| crystal | symmetry | system | experiment | functional | remark | result |
|---|---|---|---|---|---|---|
| Hf2N2O | I4/mmm | - | - | optB86b-vdW | doubtful | hole effective mass mh* harmonically averaged over directions 0.599 m_0 |
| IrCS4 | P21/c | - | - | DFT (PBEsol) | - | cell parameter a 6.939 Å; b-axis lattice constant 5.670 Å; c lattice constant 5.706 Å; D_calc 5.241 g/cm³; mean NN distance 1.896 Å; β (conventional cell) 110.2 ° |
| α-quartz SiO2 | P3221 | +2.25% uniaxial strain along [0001] | unstrained SiO2 (quartz, P3121): static permittivity = 4.3 (static) | DFT (PBEsol) | - | total (electronic + ionic) dielectric constant 5 |
| Cd4Hg2SSe5 | P3m1 | - | - | Stillinger-Weber (force field) | - | volume per atom 27 Å3/atom |
| HgZnSSe | R3m | - | - | PET-OMAD-S (machine-learned potential) | - | bulk modulus 60 GPa |
| CuC₅N₃H₄S | P2₁, No. 4 | under 2 GPa | - | PBE+D3(BJ) | doubtful | me* 3.76 m_0 |
| Ca₅Ge₃H | I4/mcm, No. 140 | - | - | DFT (PBE) | - | heat of formation -0.6 eV/atom |
| α-LiAlO₂ | - | (0001)-plane biaxial strain: +1% | unstrained LiAlO2 (α, R-3m): a = 2.799, c = 14.18 Å, density = 3.41 g/cm³ | DFT (PBEsol) | - | cell parameter a 2.831 Å; c lattice constant 14.15 Å; D_calc 3.342 g/cm³; mean NN distance 1.973 Å; minimum first-shell distance around Li 2.115 Å; maximum distance from Li to its first-shell neighbors 2.115 Å |
| L12 Ni₃Fe | - | - | volume = 11.14 Å³/atom (diffraction) | AM05 | - | volume per atom 11 Å3/atom |
| As4Se3S3 | - | sheet, +2% uniaxial strain along a shortest lattice vector, other dimensions held | - | hybrid DFT (HSE06) | doubtful | electron affinity 3.4 eV |
| MnTe | P6₃/mmc, No. 194 | under +2.25% shear between [0001] and [11̄00] | - | LDA (VWN) | - | net spin moment 0.0 μB per atom |
| HgZn2Sn | F-43m | at 3 GPa | - | WC | doubtful | density of states within about 0.2 eV of the Fermi energy 0.366 states/eV per atom |
| Ba₃CdF₈ | Pm, No. 6 | under uniaxial strain of +2.4% in the [100] direction | - | DFT (PBEsol) | - | volume per atom 17 Å3/atom |
| wurtzite MgO | - | - | MgO (Fm-3m): static permittivity = 9.8 (bulk) | DFT (r2SCAN) | - | total (electronic + ionic) dielectric constant 6 |
| trigonal Li₂ZrF₆ | - | - | - | DFT (r2SCAN) | - | computed Eg^dir 7.545 eV |
| ordered Si₀.₅Ge₀.₅ | C2/c, No. 15 | under 2 GPa | Si0.5Ge0.5 (alloy, amorphous): optical gap = 1.45 eV (film, hydrogenated a-Si,Ge:H, about 50 at.% Ge, glow discharge, Tauc plot) | HSE06@PBE | - | computed band-gap energy 1.0 eV |
| YLuAl₂O₆ | I4̄2m, No. 121 | - | - | MACE-MPA-0+D3(BJ) (machine-learned potential) | without LO-TO splitting | top zone-centre optical mode 813 1/cm |
| PdNi₉Al₂ | P4/mmm, No. 123 | -3% biaxial (001) strain at constant perpendicular cell length | - | DFT (PBE) | - | density of states within about 0.4 eV of the Fermi energy 1.080 states/eV per atom; spin polarisation near the Fermi level -27.71 %; maximum atom-resolved spin moment 0.389 μ_B; ΔE vs. the undeformed cell 28.64 meV per atom; mean in-plane stress (negative in compression) -14.00 GPa |
| InGaN2 | P-6m2 | - | - | DFT (r2SCAN) | - | D_calc 6.696 g/cm³; mean NN distance 2.063 Å; cell parameter a 3.573 Å; c lattice constant 4.769 Å; ⟨d⟩ from the Ga site to its 5 NNs 2.191 Å |
| MnFe₂CoNi₈ | C2/m, No. 12 | under uniaxial strain of -1% in the [100] direction | - | RPBE | - | density of states within about 0.4 eV of the Fermi energy 0.822 states/eV per atom; spin polarisation near the Fermi level -43.11 %; maximum atom-resolved spin moment 3.140 μ_B |
| BaSrHf2O6 | P4/mmm | - | - | rev-vdW-DF2 | doubtful | hole effective mass mh* harmonically averaged over directions 1.159 m_0 |
| YScO₃ | P6₃/mmc, No. 194 | (101̄0)-plane biaxial strain: +1.2% | unstrained YScO3 (perovskite, Pnma): density = 4.931 g/cm³ (from unit-cell volume) | DFT (PBE) | - | c lattice constant 12.51 Å; D_calc 4.355 g/cm³; mean NN distance 2.118 Å; minimum first-shell distance around O 2.058 Å; maximum distance from O to its first-shell neighbors 2.320 Å; out-of-plane strain ε⊥ for the (101̄0) orientation -1.081 % |
| HfMoFe₂Sb₂ | R3m, No. 160 | (0001)-plane biaxial strain: +1% | - | DFT (PBEsol) | - | ΔE vs. the undeformed cell 2.775 meV per atom; mean in-plane stress (negative in compression) 2.688 GPa |
| Li₂VGaO₄ | P2/m, No. 10 | - | - | SevenNet-0 (machine-learned potential) | - | Hill shear modulus 42.73 GPa; Young's modulus (Voigt–Reuss–Hill average) 113.0 GPa |
| CsLuAg8Sb4 | C2/m | - | - | PET-OMAD-S (machine-learned potential) | - | bulk modulus 55 GPa |
| B2 LaHg | - | (001)-plane biaxial strain: +1.5% | - | DFT (r2SCAN) | - | density of states within about 0.2 eV of the Fermi energy 1.404 states/eV per atom; average vF 3.099 10⁵ m/s; ΔE vs. the undeformed cell 1.679 meV per atom; mean in-plane stress (negative in compression) 0.700 GPa |
| γ-TiH | P4₂/mmc, No. 131 | (001)-plane biaxial strain: +3% | - | DFT (PBE) | - | out-of-plane strain ε⊥ for the (001) orientation -2.780 % |
| ordered In₀.₇₅Al₀.₂₅P | Pmmm, No. 47 | - | - | DFT-LDA | - | density of states within about 0.2 eV of the Fermi energy 0.318 states/eV per atom |
| BaZrPt4 | F-43m | - | - | PET-OMat-S (machine-learned potential) | - | volume per atom 20 Å3/atom |
| cubic Zr₃N₄ | - | - | - | GLLB-SC | - | me* 0.42 m_0 |
| Li₂Sn₂O₅ | Ccc2, No. 37 | under uniaxial strain of +1% in the [010] direction | - | DFT (PBEsol) | - | volume per atom 15 Å3/atom |
| ordered Cd₀.₄Zn₀.₆S | R3m, No. 160 | -3% biaxial (112̄0) strain at constant perpendicular cell length | - | DFT (PBEsol) | - | hole effective mass mh* harmonically averaged over directions 0.434 m_0; ΔE vs. the undeformed cell 21.86 meV per atom; mean in-plane stress (negative in compression) -5.487 GPa |